Calculated properties

r²SCAN run on B19 TiPd [#51] finished: V/N = 15.5 Å³ per atom [measured: TiPd (Pm-3m): volume = 16.08 Å³/atom (diffraction)]
mBEEF run on hexagonal LaPd2Al [#194] finished: near-Fermi-level density of states (DOS, window half-width ≈ 0.2 eV) = 0.525 states/eV per atom
r²SCAN run on tetragonal CdTaN2 [#123] finished: bulk resistivity × MFP, basal plane = 11.56 10⁻¹⁶ Ω m², out-of-plane (c-axis) ρλ product = 14.95 10⁻¹⁶ Ω m²
GGA-PBEsol run on orthorhombic molybdenum monoarsenide [#63] finished: V/N = 16.1 Å³ per atom
MS1 run on rhombohedral ordered PbHgSe0.5Te1.5 [#166] (remark: doubtful: it includes the strain energy of another functional's geometry) finished: E_form = -0.17 eV per atom
TPSSh run on trigonal GaAl5SbAs5 [#156], -4.5% biaxial strain in (0001), no Poisson relaxation finished: computed min. direct gap = 1.127 eV, E_strain = 57.75 meV/atom, half-trace of the in-plane stress tensor (compression negative) = -9.292 GPa
HSE run on rhombohedral zinc monoselenide [#160], +2% biaxial strain in (0001), no Poisson relaxation (remark: without LO-TO splitting) finished: maximum zone-center phonon frequency (no LO-TO splitting) = 227 cm⁻¹ [measured: unstrained ZnSe (zincblende, F-43m): highest zone-centre phonon = 207 cm⁻¹ (Raman scattering)]
r²SCAN run on trigonal ZrWAlC [#164] finished: V/N = 15.1 Å³ per atom